First-principles data

With PBEsol, we obtain for Nb3MoRu2 (No. 65) a lowest optical phonon frequency at Γ (imaginary shown as negative) of 119.7 1/cm.
With HSE06, we obtain for AuAg2(1 0 0) (No. 71) (film 10.0 angstroms in thickness) (remark: doubtful) an electronic DOS in a window of about ±0.2 eV centered on the Fermi energy of 0.193 states/eV per atom.
Calculations on an yttrium substitutional on hafnium (Y_Hf) in tetragonal strontium hafnate (1/6 substitution) with r²SCAN yield an a-axis length of 5.765 Å, a unit cell dimension c of 8.407 Å and a lattice volume change on a per-atom basis of 2.161 %.
With TASK, we obtain for the (010) surface of Ga2Al2PSb3 (Cm) (10.5 Å film) a computed minimum direct band gap of 1.606 eV.
Calculations on Pb substituting for Si in YRe4Si2 (P42/mnm) (1 in 8) with PBEsol yield an electronic DOS in a window of about ±0.4 eV centered on the Fermi energy of 0.484 states/eV per atom.
Calculations on CoNiSn4(11-20) (No. 166) (film 8.7 angstroms in thickness) with r2SCAN+rVV10 (remark: doubtful) yield an electronic DOS in a window of about ±0.2 eV centered on the Fermi energy of 0.697 states/eV per atom.
With r²SCAN, we obtain for ordered Si4Sn2.5Ge0.5C (No. 121) a ΔE_f of 0.50 eV per atom.
Calculations on AlSb (F-43m) with HSE06 yield a volume per atom of 29.4 Å³ per atom. Experiment gives it a volume of 28.86 Å³/atom (diffraction).
With PBEsol, we obtain for YIrZn(1 0 0) (No. 63) (film 8.3 angstroms in thickness) an electronic DOS in a window of about ±0.2 eV centered on the Fermi energy of 0.451 states/eV per atom.
Calculations on a neutral palladium-on-tellurium antisite defect (Pd_Te) (site 3 of 3) in Pt3PdTe8 (No. 12) (36-atom supercell, referenced to the pure elements) with optB88-vdW (remark: doubtful: it includes the strain energy of another functional's geometry) yield an energy of formation of 0.84 eV.
With PBEsol, we obtain for Ca substituting for Ba in Ba2Au4Sn3Sb (C222) (1 in 6) an electronic DOS in a window of about ±0.4 eV centered on the Fermi energy of 0.431 states/eV per atom.
With SevenNet-0 (machine-learned potential), we obtain for Fe substituting for Co (site 1 of 2) in NbWCo6 (P-6m2) (1 in 18) a ΔE_sub of -0.05 eV.